{"compound": "cubic SrTiO3", "method": "vdW-DF-cx", "lowest optical phonon at the zone centre (negative if imaginary) [cm⁻¹]": 18.85}
{"compound": "tetragonal CdSnS2", "space_group": "No. 129", "method": "GGA-PBE", "computed band gap [eV]": 0.00}
{"compound": "cubic Pt", "space_group": "No. 225", "measured": "C44 = 73.4 GPa (single crystal, 300 K, inelastic X-ray scattering), Poisson's ratio = 0.39 (fcc, 293 K), longitudinal speed of sound = 4.08 km/s (ultrasonic), transverse speed of sound = 1730 m/s (293 K), Debye temperature = 240 K (calorimetric, low-temperature limit)", "method": "LDA", "elastic constant C44 [GPa]": 84.45, "Poisson's ratio (Hill average)": 0.393, "longitudinal speed of sound in a polycrystal [km/s]": 4.294, "transverse speed of sound in a polycrystal [km/s]": 1.806, "elastic Debye temperature [K]": 247.4}
{"compound": "orthorhombic CoB2Si12", "space_group": "No. 74", "method": "GGA-PBE", "formation energy [eV per atom]": 0.29}
{"compound": "tetragonal SrMoN2", "space_group": "No. 129", "system": "pressurized to 20 GPa", "method": "GGA-PBEsol", "volume [Å³ per atom]": 13.2}
{"compound": "rhombohedral ordered Na0.75Li0.25Cl0.75I0.25", "space_group": "No. 160", "system": "(0001) in-plane biaxial strain of +2%, no out-of-plane cell relaxation", "method": "SevenNet-l3i5+D3(BJ) (machine-learned potential)", "energy relative to the unstrained cell [meV/atom]": 3.419, "mean in-plane stress, positive in tension [GPa]": 1.139}
{"compound": "γ′-TaCo3", "measured": "volume = 12.36 Å³/atom (diffraction)", "method": "LDA", "volume [Å³ per atom]": 11.3}
{"compound": "TiGe", "space_group": "F-43m", "method": "RPBE", "remark": "doubtful: the cell is unstable against strain in DFT", "elastic constant C11 [GPa]": 49.24, "elastic constant C12 [GPa]": 60.03, "elastic constant C44 [GPa]": -9.12}